First-principles data

We ran HSE on Au3P3H4 in C2/c and found that its theoretical band gap is 2.94 eV.
We ran GW (G0W0@r2SCAN) on RbNa2Zn3As3 in P63/mcm (start: r²SCAN) and found that its theoretical band gap is 1.20 eV.
We ran r²SCAN on intermetallic Y4Cu3Al5 in Amm2 and found that its theoretical band gap is 0.00 eV.
Measurements on Tm2S3 (cubic) find a band gap of 2.43 eV. We ran HSE on Tm2S3 in R-3c (remark: 4f levels left out) and found that its theoretical band gap is 3.42 eV.
When ScIBr2 in C2/m is calculated with HSE, the theoretical band gap is 3.49 eV.
We ran HSEsol on barium strontium silver phosphide (Ba2SrAg3P3) in P-62m and found that its theoretical band gap is 0.33 eV.
We ran HSE on COS in R3m and found that its theoretical band gap is 5.90 eV.
We ran r²SCAN on intermetallic YPdGa2 in Cmcm and found that its theoretical band gap is 0.00 eV.
We ran DD-r2SCANH with spin-orbit coupling on sodium molybdenum oxide (NaMoO2) in P-1 and found that its theoretical band gap is 1.92 eV.
We ran HSE on sodium copper arsenide (Na2CuAs) in Cmcm and found that its theoretical band gap is 1.28 eV.
We ran HSE on Sc2O2S in P63/mmc and found that its theoretical band gap is 3.19 eV.
We ran r²SCAN on cubic perovskite SrTaO3 and found that its theoretical band gap is 0.00 eV.
We ran HSE on Cs2TlAsCl6 in Fm-3m and found that its theoretical band gap is 2.05 eV.
When thorium niobium vanadium nitride (Th2NbVN6) in R3 is calculated with DD-r2SCANH with spin-orbit coupling, the theoretical band gap is 2.04 eV.
When Sr3P2N3 in Cmce is calculated with DD-RSH-CAM with spin-orbit coupling, the theoretical band gap is 2.09 eV.
When thallium gallium fluoride (TlGa2F9) in P321 is calculated with HSE, the theoretical band gap is 5.35 eV.
When AlBS3 in C2/m is calculated with r2SCAN+rVV10, the theoretical band gap is 1.39 eV.
We ran r²SCAN on Tl3U4O12 in Im-3m and found that its theoretical band gap is 0.00 eV.
When niobium iridium gallium antimonide (Nb2Ir2GaSb) in I-42d is calculated with HSE, the theoretical band gap is 0.97 eV.
In the lab, BaCeO3 (Pnma) shows an optical gap of 4.1 eV (at an unstated temperature, by optical absorption spectroscopy). We ran HSE on barium cerium oxide (BaCeO3) in Imma and found that its theoretical band gap is 4.12 eV.
When Ni2In-type SrF2 in P63/mmc is calculated with r2SCAN0, the theoretical band gap is 9.71 eV.
We ran r2SCAN+U+rVV10 on manganese fluoride (Mn4F11) in P1 and found that its theoretical band gap is 0.64 eV.
When KAs2F7 in Imm2 is calculated with HSE, the theoretical band gap is 6.51 eV.
When intermetallic SrPtAl2 in Cmcm is calculated with GGA-PBE, the theoretical band gap is 0.00 eV.
As measured, Dy2O3 (Ia-3) has a band gap of 5.0 eV. When monoclinic Dy2O3 in C2/m is calculated with HSE (remark: 4f levels left out), the theoretical band gap is 5.65 eV.
When Li3AlGeO5 in Cm is calculated with r2SCAN+rVV10, the theoretical band gap is 4.72 eV.
When Pb2CdTeO6 in P21/c is calculated with DD-r2SCANH with spin-orbit coupling, the theoretical band gap is 3.81 eV.
We ran HSE on thallium bismuth fluoride (TlBiF6) in Fm-3m and found that its theoretical band gap is 3.26 eV.
When NaLiCrO4 in I-4 is calculated with GGA-PBE, the theoretical band gap is 2.90 eV.
When cerium platinum silicide (Ce2Pt3Si5) in Ibam is calculated with r²SCAN, the theoretical band gap is 0.00 eV.
When Sr2LuTaO6 in P21/c is calculated with DD-r2SCANH with spin-orbit coupling, the theoretical band gap is 6.40 eV.
We ran r²SCAN on Ca2ReTcO6 in P21 and found that its theoretical band gap is 0.87 eV.